ordered Ga₀.₅In₀.₅P₀.₅As₀.₅ in Ima2, orthorhombic
functional: MACE-MPA-0 (machine-learned potential)
formation energy from the elements: -0.3 eV atom⁻¹

C6H5FN2O2 in P21/c
functional: DFT-r2SCAN
remark: doubtful: it includes the strain energy of another functional's geometry
formation energy from the elements: -0.2 eV atom⁻¹

Na1 O12 Sr4 Ta3 in Im-3m, cubic
functional: DFT-HSE06
formation energy from the elements: -2.9 eV atom⁻¹

Hf1 Nb1 Zn6 in P4/mmm, tetragonal
functional: DFT-r2SCAN
formation energy from the elements: -0.2 eV atom⁻¹

Mo3 S1 Se7 V1 in Pm, monoclinic
functional: TM
remark: doubtful: it includes the strain energy of another functional's geometry
formation energy from the elements: -0.8 eV atom⁻¹

Al2 Co1 Pt3 in P4mm, tetragonal
functional: optB88-vdW
remark: doubtful: it includes the strain energy of another functional's geometry
formation energy from the elements: -0.6 eV atom⁻¹

velikite (Cu₂HgSnS₄)
functional: PET-MAD-S 1.6 (machine-learned potential)
formation energy from the elements: -0.4 eV atom⁻¹

Li1 N1 O1 Sn1 in Pmmn, orthorhombic
functional: DFT-r2SCAN
formation energy from the elements: -1.1 eV atom⁻¹

Cr2Fe in Cmcm
functional: DFT-r2SCAN
formation energy from the elements: 0.3 eV atom⁻¹

Ag12 In3 Sn1 in Im-3m, cubic
functional: DFT-r2SCAN
formation energy from the elements: 0.0 eV atom⁻¹

Al1 Co6 in R-3, rhombohedral
functional: DFT-PBEsol
formation energy from the elements: 0.0 eV atom⁻¹

Al1 Co1 Mn2 in F-43m, cubic
functional: MACE-MPA-0 (machine-learned potential)
formation energy from the elements: -0.3 eV atom⁻¹

Hg2SnGeP4 in I-4
functional: DFT-r2SCAN
formation energy from the elements: 0.0 eV atom⁻¹

Cu2 Ti3 W1 in P4/mmm, tetragonal
functional: BLYP
formation energy from the elements: -0.1 eV atom⁻¹

TiPd3 in Pmmn
functional: DFT-PBEsol
formation energy from the elements: -0.6 eV atom⁻¹
experimental value: TiPd3 (P63/mmc): formation enthalpy = -0.674 eV per atom

ordered Sn₀.₃₁₂₅Ge₀.₂₅Si₀.₄₃₇₅ in Pm, monoclinic
functional: vdW-DF-C09
remark: doubtful: it includes the strain energy of another functional's geometry
formation energy from the elements: 0.1 eV atom⁻¹